Task: estimate the DD-RSH-CAM with spin-orbit coupling result for lanthanum sulfobromide in Pbca, #61.
Answer: theoretical E_gap 4.28 eV

Q: What does DFT-HSE06 give for dry ice (carbon dioxide)?
A: The theoretical E_gap is 8.73 eV.

Task: estimate the DD-RSH-CAM with spin-orbit coupling result for NaSrHfNbO6 in F-43m.
Answer: theoretical E_gap 5.13 eV

Q: What does r2SCAN+rVV10 give for mattagamite (cobalt ditelluride)?
A: The theoretical E_gap is 0.00 eV.
In the lab, CoTe2 (Pnnm) shows a band gap of 0 eV (a metal, no gap).

Task: estimate the DFT-r2SCAN result for Mg7Fe(O2)8 in R-3, #148.
Answer: theoretical E_gap 0.86 eV

Task: estimate the DFT-r2SCAN result for Y3Sc5O12 in Ia-3d, #230.
Answer: theoretical E_gap 4.53 eV

Task: estimate the DFT-HSE06 result for MgZnTi2O6 in R3, #146.
Answer: theoretical E_gap 4.98 eV

Task: estimate the DFT-HSE06 result for Ca2Ta2O7 in Imma.
Answer: theoretical E_gap 4.90 eV

Q: What does HSEsol give for In2SnS in I-42d, #122?
A: The theoretical E_gap is 0.30 eV.

Q: What does DFT-HSE06 give for LiIn2S3Br in Ima2, #46?
A: The theoretical E_gap is 2.96 eV.

Q: What does r2SCAN+rVV10 give for Tl5Ag4Te4 in I4/m, #87?
A: The theoretical E_gap is 0.00 eV.

Q: What does DFT-r2SCAN give for LaAg in Pnma, #62?
A: The theoretical E_gap is 0.00 eV.
In experiments on LaAg (Pm-3m), the band gap is 0 eV (a metal, no gap).

Task: estimate the DD-r2SCANH with spin-orbit coupling result for wurtzstannite copper zinc silicon selenide.
Answer: theoretical E_gap 1.72 eV
In the lab, it shows a band gap of 2.2 eV (orthorhombic, wurtzite-derived).

Task: estimate the DFT-HSE06 result for Zr3WN6 in Cmc21, #36.
Answer: theoretical E_gap 2.60 eV

Q: What does r2SCANh give for CdAl4As4S in R3m, #160?
A: The theoretical E_gap is 2.41 eV.

Q: What does DFT-PBEsol give for La3AlGe in Pmc21, #26?
A: The theoretical E_gap is 0.00 eV.